Computed values

1. chromium(IV) oxide (I4̄2d, No. 122): r2SCAN+U cell volume per atom 17 A^3/atom; vs lab value: CrO2 (P42/mnm): volume 9.50 Å³/atom (diffraction)
2. Lu2ThS4 (Cmmm): r2SCAN meta-GGA cell volume per atom 23 A^3/atom
3. Ag₂Sr₄C₆Se₅ (P321, No. 150): r2SCAN meta-GGA cell volume per atom 21 A^3/atom
4. anhydrous cadmium sulfate (Cmcm, No. 63): r2SCAN meta-GGA cell volume per atom 13 A^3/atom; vs lab value: CdSO4 (Pmn21): volume 12.12 Å³/atom (diffraction)
5. IrBa₂H₅ (Pmn2₁, No. 31): r2SCAN meta-GGA cell volume per atom 16 A^3/atom
6. CuSi4P3 (Cc): r2SCAN meta-GGA cell volume per atom 18 A^3/atom
7. BiTl₅O₄ (P1, No. 1), no spin: r2SCAN meta-GGA cell volume per atom 24 A^3/atom
8. half-Heusler SnPtTh: r2SCAN+rVV10 cell volume per atom 26 A^3/atom
9. NbLaBa₂O₆ (I4/m, No. 87): r2SCAN meta-GGA cell volume per atom 16 A^3/atom; vs lab value: NbLaBa2O6 (C2/m): volume 16.10 Å³/atom (diffraction)
10. Co₈O₁₇P₄Cl₃ (P1, No. 1): r2SCAN+U cell volume per atom 13 A^3/atom
11. MgBiF₇ (Imma, No. 74): r2SCAN meta-GGA cell volume per atom 16 A^3/atom
12. InMgKSb₂ (I4̄m2, No. 119): r2SCAN+rVV10 cell volume per atom 32 A^3/atom
13. Pt₂Pd₃RhSi₃ (Amm2, No. 38): DFT (PBE) cell volume per atom 15 A^3/atom
14. CsV3Bi4Se (P6/mmm): r2SCAN meta-GGA cell volume per atom 30 A^3/atom
15. SrNaP (P6̄2m, No. 189): HSEsol cell volume per atom 25 A^3/atom
16. Mn₄Cu₂Se₅ (Cm, No. 8): r2SCAN meta-GGA cell volume per atom 23 A^3/atom